Computed values

| Crystal | Symmetry | Functional | Result | measured |
|---|---|---|---|---|
| Na4S4Si | P-43m | HSE | calculated Eg^dir 2.59 eV | - |
| tetragonal Br3CsPb | - | HSE | calculated Eg^dir 2.38 eV | - |
| ClFO3Si2 | Pmn2_1 | HSE | calculated Eg^dir 7.53 eV | - |
| nickel manganese oxide (Ni2Mn3O8) | P4_332 | r2SCAN+U | calculated Eg^dir 1.67 eV | - |
| vanadium tungsten oxide (VWO4) | Cmmm | r2SCAN+U | calculated Eg^dir 0.85 eV | - |
| BrLiO6Sr2 | Fm-3m | r²SCAN | calculated Eg^dir 1.48 eV | - |
| CsCdScS3 | R3m | HSE | calculated Eg^dir 3.22 eV | - |
| rubidium platinum selenide (Rb2PtSe2) | Immm | HSE | calculated Eg^dir 2.69 eV | - |
| rubidium calcium arsenide (RbCaAs) | P4/nmm | HSE | calculated Eg^dir 2.22 eV | - |
| CaGe2MgO6 | C2/c | HSE | calculated Eg^dir 5.29 eV | - |
| GeO6PtSr2 | Fm-3m | HSE | calculated Eg^dir 0.98 eV | - |
| BInMg2O5 | Cmc2_1 | r²SCAN | calculated Eg^dir 3.57 eV | - |
| rubidium iodide (RbI) | F-43m | HSE | calculated Eg^dir 4.78 eV | RbI (NaCl structure, Fm-3m): band gap 6.15 eV |
| Si4ON4 | Pmm2 | HSE | calculated Eg^dir 4.14 eV | - |
| magnesium zinc telluride (MgZn3Te4) | Pmn2_1 | HSE | calculated Eg^dir 2.50 eV | MgZn3Te4 (alloy, F-43m): band gap 2.4 eV (UV-vis-NIR transmittance) |
| zircon GeO4Th | - | HSE | calculated Eg^dir 6.02 eV | - |
| BaClO2Sb | Cmcm | GGA-PBE | calculated Eg^dir 2.94 eV | - |
| rubidium copper iron chloride (Rb2CuFeCl6) | I4/mmm | r2SCANh | calculated Eg^dir 1.41 eV; mass density 3.48 g/cm³ | - |
| Bi2O3 | Fd-3m | HSE | calculated Eg^dir 4.11 eV | Bi2O3 (β, tetragonal, P-421c): band gap 2.58 eV |
| S5Sb4Se | P1 | HSE | calculated Eg^dir 2.08 eV | - |
| potassium thallium telluride (KTlTe) | P6_3/mmc | r²SCAN | calculated Eg^dir 1.77 eV | - |
| F5PbSb | Cm | PBE0 | calculated Eg^dir 6.60 eV; mass density 5.80 g/cm³ | - |
| INZr | P4/nmm | HSE | calculated Eg^dir 2.75 eV | - |
| Cu2In2SiS6 | Cc | HSE | calculated Eg^dir 1.80 eV; mass density 4.11 g/cm³ | Cu2In2SiS6 (monoclinic): density 4.2342 g/cm³ (X-ray density) |